compound, space group, system, theory, volume [Å³/atom], expt.
Hf2Nb2Mo2C5 (hafnium niobium molybdenum carbide), Cm, "biaxial ε_∥ = -0.8%, (001) plane", DFT (PBEsol), 11.9, -
NaCrSe2 (sodium chromium selenide), R-3m, "biaxial ε_∥ = +3%, (0001) plane", r2SCAN meta-GGA, 21.4, "unstrained NaCrSe2 (R-3m): volume = 20.50 Å³/atom (300 K, diffraction)"
MgZnAl4O8 (magnesium zinc aluminum oxide), F-43m, at 5 GPa, rigid-ion Morse (force field), 9.2, -
ScInN2 (scandium indium nitride), Pmm2, "biaxial ε_∥ = -0.75%, (001) plane", MACE-MPA-0 (machine-learned potential), 12.1, -
Mn3NiN (manganese nickel nitride), Pm-3m, -, SevenNet-l3i5 (machine-learned potential), 11.3, volume = 11.74 Å³/atom (diffraction)
Chevrel-phase BaMo6S8, -, "biaxial ε_∥ = -0.5%, (0001) plane", DFT (PBEsol), 18.7, "unstrained BaMo6S8 (R-3): volume = 19.54 Å³/atom (177 K, diffraction)"
SbTaCl8, P2, -, DFT-LDA, 26.0, -
ZnGeN2, R-3m, -, vdW-DF2, 10.8, ZnGeN2 (Pna21): volume = 11.40 Å³/atom (diffraction)